hexagonal Tb(OH)3 [P63/m] | HSE06 hybrid DFT (remark: 4f levels left out) | theoretical E_g 5.58 eV
RbCoO2 [I-42d], transition: Néel | r2SCAN linear response, mean field | molecular-field Néel point from a linear-response calculation 1247 K
CuBS2 [I-42d] | HSEsol | theoretical E_g 2.64 eV; vs expt.: band gap 3.61 eV (powder, UV-Vis diffuse reflectance)
AlV2S4 [I41md], transition: Néel | r2SCAN fit to orders, Monte Carlo | Néel point from a spin-model fit to magnetic orders 219 K
Cu2ZnSiS4 [Pmn21] | DFT (PBE) | magnetic moment 0.00 μ_B/atom
CsRbCo2O6 [Pmc21] | r2SCAN meta-GGA | formation energy from the elements -1.08 eV per atom
Li2SrTiO4 [I-42m] | an optimally tuned hybrid (PBE-based) | tuned fraction of short-range exact exchange 26.2 % | quadratic spread of the Wannier function used to tune the functional 1.21 Å²
NaAg2TaTe4 [P-42m] | r2SCAN+rVV10 | crystallographic density D_x 5.14 g/cc | decomposition energy (negative if stable) 67 meV atom⁻¹ | cohesive energy per atom 3.58 eV per atom
TiAl4C4 [P-3m1] | DFT (PBE) | magnetic moment 0.00 μ_B/atom
RbAl(SO4)2 [P-3m1] | r2SCAN meta-GGA | crystallographic density D_x 2.93 g/cc | decomposition energy (negative if stable) 34 meV atom⁻¹ | cohesive energy per atom 4.78 eV per atom
MnAl2C2 [P2/c] | r2SCAN meta-GGA | volume per atom 11.4 A^3/atom
LiTi2Al [Fm-3m] | r2SCAN meta-GGA | magnetic moment 0.00 μ_B/atom